DFT results

At the MACE-MPA-0 (machine-learned potential) level, NaCl-type CaSe shows an atomic volume of 26.7 Å3/atom.
At the r2SCAN level, NbAl₅ (P6₃22) shows an atomic volume of 16.0 Å3/atom.
At the SevenNet-0 (machine-learned potential) level, Al₂O₃ (R3̄) shows an atomic volume of 9.2 Å3/atom. Measurements on Al2O3 (R-3c) find a volume of 8.53 Å³/atom (diffraction).
At the SevenNet-0+D3(BJ) (machine-learned potential) level, Sc2Cd3SnO8 (Cm) shows an atomic volume of 14.1 Å3/atom.